crystal; symmetry; functional; remark; bulk modulus K [GPa]; experimental value
tsumoite (bismuth monotelluride); -; PBE+D3(BJ); -; 41; -
Ge3Hf3N8; R-3m; SevenNet-l3i5 (machine-learned potential); -; 184; -
YInAlN3; P3m1; r2SCAN meta-GGA; -; 195; -
KAg2I3; Cmcm; DFT (PBEsol); -; 14; -
Hf3TiAl2C2; P-6m2; PET-MAD-S 1.6 (machine-learned potential); -; 133; -
Li2TaNbS6; Pmc21; MACE-MPA-0 (machine-learned potential); -; 30; -
MgHfO3 (magnesium hafnate); R3c; MACE-MPA-0 (machine-learned potential); -; 162; -
rock-salt HfN; Fm-3m; MACE-MPA-0 (machine-learned potential); -; 283; bulk modulus 260 GPa
1T-tantalum(IV) selenide; P-3m1; rVV10; -; 43; TaSe2 (phase not stated): bulk modulus 44 GPa
MgInAlO4; R3m; DFT (PBEsol); -; 166; -
purple plague (AuAl2); Fm-3m; DFT (PBE); -; 105; -
MnNi2Sb; P63/mmc; SevenNet-0 (machine-learned potential); -; 119; -
InSe (indium(II) selenide); Pnnm; PET-OMAD-S (machine-learned potential); -; 30; InSe (γ, R3m): bulk modulus 24 GPa (single crystal, single-crystal XRD)
CaMoO2S; P4/mmm; MACE-MPA-0 (machine-learned potential); -; 97; -
Hf3Nb2N5; R-3m; PET-OMat-S (machine-learned potential); -; 262; -
Ba2SnZrO6; P4/mmm; MACE-MPA-0 (machine-learned potential); -; 141; -
2H-Si0.5Ge0.5; -; GFN1-xTB (tight binding); -; 76; -
Ga4AlIn3As8; R3m; DFT-LDA; doubtful: the k-mesh, or the interpolation on it, may be too coarse; 63; -
fcc iridium; Fm-3m; GFN1-xTB (tight binding); -; 214; bulk modulus 355 GPa
HfZr2NbO8; Cm; SevenNet-0 (machine-learned potential); -; 152; -
CuZnO2; P4/mmm; MACE-MPA-0 (machine-learned potential); -; 181; -
rutile vanadium(IV) oxide; -; DFT-LDA; -; 278; VO2 (monoclinic M1, P21/c): bulk modulus 194 GPa (single crystal, 300 K, single-crystal XRD equation of state)
CoZn3; P42/mnm; SevenNet-l3i5 (machine-learned potential); -; 104; -
GaAs (gallium(III) arsenide); R-3m; GFN1-xTB (tight binding); -; 50; GaAs (F-43m): bulk modulus 75.3 GPa (293 K)